DFT results

Calculations on MoCu4 [I4/m] (on the lattice of MoNi4) with hybrid DFT (HSE06) yield a calculated VBM–CBM gap of 0.00 eV.
Calculations on stannite Cu2ZnSiTe4 [I-42m] (+1.2% biaxial strain in the (100) plane) with hybrid DFT (HSE06) yield a calculated Eg (direct) of 1.102 eV. In the lab, unstrained Cu2ZnSiTe4 (stannite, I-42m) shows a band gap of 1.47 eV (300 K, direct).
With vdW-DF3-opt2, we obtain for ordered ZrS0.5SeTe0.5 [Pm] a volume per atom of 26.0 Å³/atom.
Calculations on F6 Zn1 Zr1 [R-3] with DFT (r2SCAN) yield a calculated Eg (direct) of 6.805 eV.
With DFT (r2SCAN), we obtain for Al4 Nb1 Zr1 [F-43m] a formation energy of -0.48 eV/atom.
With BEEF-vdW, we obtain for Ge1 O6 Ti1 Zn2 [R3] a hole effective mass mh* harmonically averaged over directions of 2.627 m₀, a VRH shear modulus G of 83.46 GPa, a Young's modulus (Voigt–Reuss–Hill average) of 215.3 GPa, a highest Γ-point phonon frequency of the simulation cell of 713.2 cm^-1, an enthalpy of mixing ΔH_mix from the R3c end members ZnTiO3 and ZnGeO3 of -3.465 meV per atom and a ν_VRH of 0.290.
With DFT (LDA), we obtain for B1 Mg3 N3 [P4/mmm] (+1.5% biaxial strain in the (001) plane) a calculated VBM–CBM gap of 0.00 eV.
Calculations on La2PdCuZn4 [Amm2] with DFT (r2SCAN) yield a formation energy of -0.47 eV/atom.
Calculations on MgZnGe [F-43m] with DFT (r2SCAN) yield a volume per atom of 18.5 Å³/atom.
With DFT-PBEsol, we obtain for Cd3 Sn1 Te4 [R-3m] a formation energy of -0.29 eV/atom.
With r2SCAN+D3(BJ), we obtain for Bi1 Sb3 Te6 [Cm] a volume per atom of 33.9 Å³/atom.
With mBJ, we obtain for As1 O6 Sb1 Sr1 [P312] (remark: doubtful) a hole effective mass mh* harmonically averaged over directions of 7.646 m₀.
Calculations on Al1 Au1 Pt2 [P4/mmm] (on the lattice of Pt2CuAl) with optB86b-vdW (remark: doubtful) yield a mean Fermi velocity ⟨vF⟩ of 3.620 10⁵ m/s.
With MEAM (force field), we obtain for isoferroplatinum (FePt3) (-0.8% biaxial strain in the (001) plane) (remark: not the ground state) a lowest ω_opt(Γ) (< 0 if imaginary) of 121.2 cm^-1.
Calculations on Al1 La1 Si1 [P63/mmc] (on the lattice of LaGaAl) with DFT-PBEsol yield a nearest-neighbor distance averaged over all atoms of 2.779 Å and an average of the 3 shortest interatomic distances from the Si site of 2.505 Å.
With DFT-PBEsol, we obtain for Cr3 S3 Se3 V1 [P1] (remark: not the ground state) a longitudinal wave speed cL in a polycrystal of 5.138 km s⁻¹, an isotropic aggregate VS of 3.142 km s⁻¹ and a θD from the mean sound velocity of 398.3 K.
With WC, we obtain for ordered Sc0.75Al0.25N [Pm-3m] (at 4 GPa) a calculated VBM–CBM gap of 0.30 eV.
With N12-SX, we obtain for SrHOI [P63mc] (-3% biaxial strain in the (0001) plane) a calculated VBM–CBM gap of 4.55 eV.
Calculations on quaternary Heusler MnFeCoSi with DFT-PBEsol (remark: without LO-TO splitting) yield a highest-frequency Γ mode without LO–TO splitting of 336 cm^-1.
With DFT (r2SCAN), we obtain for Ge1 Si5 [P3m1] a volume per atom of 20.5 Å³/atom.
With DFT-PBEsol, we obtain for ordered Sr0.75Ca1.25As [C2] a VRH shear modulus G of 26.16 GPa, a Young's modulus (Voigt–Reuss–Hill average) of 63.50 GPa, a highest Γ-point phonon frequency of the simulation cell of 218.8 cm^-1, an enthalpy of mixing ΔH_mix from the I4/mmm end members Sr2As and Ca2As of 37.65 meV per atom, a ν_VRH of 0.214 and a longitudinal wave speed cL in a polycrystal of 4.393 km s⁻¹.
With DFT (r2SCAN), we obtain for CsKBe2Br6 [Cm] (-1.5% biaxial strain in the (100) plane) a lattice parameter a of 14.29 Å, a b-axis lattice constant of 7.310 Å, a lattice constant c of 6.075 Å, a crystal density of 3.505 g/cm^3, a nearest-neighbor distance averaged over all atoms of 2.421 Å and a shortest Br–neighbor distance in the first coordination shell of 2.142 Å.
Calculations on Co2 Cu1 In6 Pd3 [R-3] with hybrid DFT (HSE06) yield a DOS within ~0.4 eV of EF of 0.374 states/eV per atom.
Calculations on 2H-GaP (+3% biaxial strain in the (11-20) plane) with rMS-RPBEl (remark: doubtful: the cell may not be fully relaxed) yield a calculated Eg (direct) of 1.303 eV. When GaP (wurtzite, P63mc) is measured, the band gap is 2.13 eV (nanostructure, 4 K).